DFT results

With SevenNet-l3i5 (machine-learned potential), we obtain for TaSbS5 (space group I4mm) a lowest optical phonon at the zone centre (negative if imaginary) of -75.68 cm⁻¹.
With DFT (LDA), we obtain for Ge5Si (space group P-3m1) (under biaxial strain of -3% in the (0001) plane, other dimensions fixed) (remark: without LO-TO splitting) a highest zone-center phonon frequency of 422 cm-1.
With DFT-HSE06, we obtain for VIrSi (space group F-43m) a calculated smallest direct gap of 1.957 eV.
With DFT (LDA), we obtain for InBPAs (space group Ima2) a volume of 18.4 Å³/atom.
With DFT-PBE, we obtain for Ta2O5 (space group Cmmm) (+0.75% equibiaxial strain in (001)) a lattice constant a of 3.900 Å, a lattice constant b of 13.25 Å, a lattice constant c of 3.888 Å, a density of 7.306 g/cm³, a mean distance to the nearest neighbour of 1.959 Å and a shortest distance from O to its first shell of neighbours of 1.928 Å. When unstrained Ta2O5 (phase not stated) is measured, the density is 8.2 g/cm³ (given as specific gravity).
With DFT-PBEsol, we obtain for Ge5Si9 (space group Imm2) (+1.12% shear, axes [100] and [001]) a mean distance to the nearest neighbour of 2.376 Å, a shortest distance from Ge to its first shell of neighbours of 2.391 Å and a longest distance from Ge to its first shell of neighbours of 2.435 Å.
With PET-MAD-S 1.6 (machine-learned potential), we obtain for Cu2CdSiSe4 (space group I-4) (remark: without LO-TO splitting) a highest zone-center phonon frequency of 371 cm-1.
Calculations on Cd3Hg3S5Se (space group Cm) with DFT (LDA) yield a volume of 25.1 Å³/atom.
With PET-OMat-S (machine-learned potential), we obtain for SnZnHgTe3 (space group Imm2) a volume of 37.2 Å³/atom.
Calculations on Ni8Ge3Si (space group Pmm2) (ε = +1.5% along [010], all other strain components zero) with DFT-PBEsol yield a calculated band gap of 0.00 eV.
With DFT-HSE06, we obtain for Sr2CeSnO6 (space group P4/mmm) a calculated smallest direct gap of 4.526 eV.
Calculations on Pd (space group Fm-3m) with DFT-PBE yield a density of 11.50 g/cm³, a mean distance to the nearest neighbour of 2.790 Å, a lattice constant a of 3.946 Å and a mean distance from the Pd site to its 12 nearest neighbours of 2.790 Å. When it is measured, the density is 12.02 g/cm³ (wrought metal) and a = 3.89 Å (fcc, 298 K).
With PET-OMAD-S (machine-learned potential), we obtain for a sheet of InSe (-1.5% biaxial strain in its plane) an energy relative to the unstrained cell of 3.370 meV/atom and a mean in-plane stress, positive in tension of -1.066 N/m.
Calculations on Ga4As3P (space group P-43m) (same cell size and shape as In4As3P) with PET-OMat-S+D3(BJ) (machine-learned potential) yield a lowest optical phonon at the zone centre (negative if imaginary) of 81.34 cm⁻¹.
With DFT-PBE, we obtain for an atomically thin sheet of WMoSe4 (biaxial strain ε_∥ = +0.8%) a mean electron effective mass of 0.42 m_e.
With PBE+U, we obtain for LiMn2O2F3 (space group Cmcm) a formation energy of -2.57 eV/atom.
With rev-vdW-DF2, we obtain for Sn2Ge2Se3Te (space group Pm) (ε = +1.6% along [010], all other strain components zero) a calculated band gap of 0.45 eV.
Calculations on alpha-LiGaO2 (space group R-3m) with DFT-PBEsol yield a volume of 8.9 Å³/atom. In the lab, LiGaO2 (Pna21) shows a volume of 10.75 Å³/atom (diffraction).
Calculations on MnCoPd3Ni3 (space group P-4m2) (-1.5% equibiaxial strain in (100)) with PW91 yield a density of states within about 0.2 eV of the Fermi level of 1.048 states/eV per atom, a spin polarisation near the Fermi level of -61.14 % and a largest spin moment on one atom of 3.466 μB.
With RPBE, we obtain for an atomically thin sheet of Bi3SbSe2Te4 (biaxial strain ε_∥ = -0.75%) (remark: doubtful) an electron affinity of 4.43 eV.
Calculations on Zn2NCl (space group P3m1) with PET-OMat-S (machine-learned potential) (remark: without LO-TO splitting) yield a highest zone-center phonon frequency of 589 cm-1.
With DFT-PBEsol, we obtain for Mg6ZnO7 (space group R-3m) (-0.75% biaxial strain in the (10-10) plane) a strain normal to the (10-10) plane of 0.385 %.
With rev-vdW-DF2, we obtain for CuO (space group Cmce) (+2.4% equibiaxial strain in (001)) a density of states within about 0.2 eV of the Fermi level of 0.757 states/eV per atom, an energy relative to the unstrained cell of 6.236 meV/atom and a mean in-plane stress, positive in tension of 3.887 GPa.
With DFT (LDA), we obtain for SnSO4 (space group Pnma) a volume of 13.1 Å³/atom. Measurements on it find a volume of 13.87 Å³/atom (diffraction).